First-principles data

cubic MgK$_2$ZnH$_6$ (space group Fm$\bar{3}$m) by r²SCAN+D4 → mean atomic volume 11.7 A^3/atom
TaGa2Al (space group I-4m2) by DFT (r2SCAN) → mean atomic volume 15.5 A^3/atom
Na2CdSnTe4 (space group I-4) by MACE-MPA-0 (machine-learned potential) → mean atomic volume 39.4 A^3/atom
orthorhombic Ba$_2$PtCu (space group Amm2) by DFT (r2SCAN) → mean atomic volume 30.7 A^3/atom
rhombohedral KNa$_2$Au$_3$SbP (space group R3m) by DFT (PBEsol) → mean atomic volume 24.2 A^3/atom
orthorhombic perovskite strontium zirconium oxide (space group Pnma) by r²SCAN+D3(BJ) → mean atomic volume 13.8 A^3/atom [experimental value: volume 13.79 Å³/atom (diffraction)]
beta-vanadia (space group P2$_1$/m) by SCAN+rVV10 → mean atomic volume 11.0 A^3/atom [experimental value: V2O5 (Pmmn): volume 12.65 Å³/atom (diffraction)]
rhombohedral In$_4$NAs$_3$ (space group R3m) by DFT (r2SCAN) → mean atomic volume 25.1 A^3/atom
scheelite-type YVO4 (space group I41/a) by BEEF-vdW → mean atomic volume 12.2 A^3/atom [experimental value: YVO4 (I41/amd): volume 13.28 Å³/atom (diffraction)]
Cu2ZnTiS4 (space group I-42m) by DFT (PBEsol) → mean atomic volume 18.3 A^3/atom
Mg5PdZn (space group P4/mmm) by PBEsol+SOC → mean atomic volume 19.8 A^3/atom
orthorhombic KPSSe$_2$ (space group Immm) by PET-OMAD-S (machine-learned potential) → mean atomic volume 27.5 A^3/atom
orthorhombic PtSn (space group Pnma) by hybrid DFT (HSE06) → mean atomic volume 19.3 A^3/atom [experimental value: PtSn (P63/mmc): volume 19.91 Å³/atom (diffraction)]
TiSnSe4 (space group C2/m) by DFT (LDA) → mean atomic volume 22.6 A^3/atom
YZrN2 (space group P4/mmm) by OFR2 → mean atomic volume 13.0 A^3/atom
cubic Ca$_2$Br$_3$F (space group Pn$\bar{3}$m) by PET-MAD-S 1.6 (machine-learned potential) → mean atomic volume 26.8 A^3/atom
LaAgZnGa2 (space group I-4m2) by hybrid DFT (HSE06) → mean atomic volume 20.6 A^3/atom
monoclinic NbPtPd$_4$ (space group P2/m) by r²SCAN+rVV10 → mean atomic volume 15.1 A^3/atom
Mg3Nd (space group Fm-3m) by hybrid DFT (HSE06) → mean atomic volume 27.2 A^3/atom [experimental value: volume 25.23 Å³/atom (diffraction)]
tetragonal SrCuIrGe$_2$ (space group I$\bar{4}$m2) by WC → mean atomic volume 18.7 A^3/atom
tetragonal ZrHf$_2$Ru$_3$ (space group P4/mmm) by PET-MAD-S 1.6 (machine-learned potential) → mean atomic volume 17.2 A^3/atom
Mg2Zr2Cd (space group I4/mmm) by rMS-RPBEl → mean atomic volume 22.2 A^3/atom
tetragonal Fe$_2$NiRu$_5$ (space group I4/mmm) by DFT (PBEsol) → mean atomic volume 12.2 A^3/atom
AgSbAs2 (space group I-42d) by HISS → mean atomic volume 27.0 A^3/atom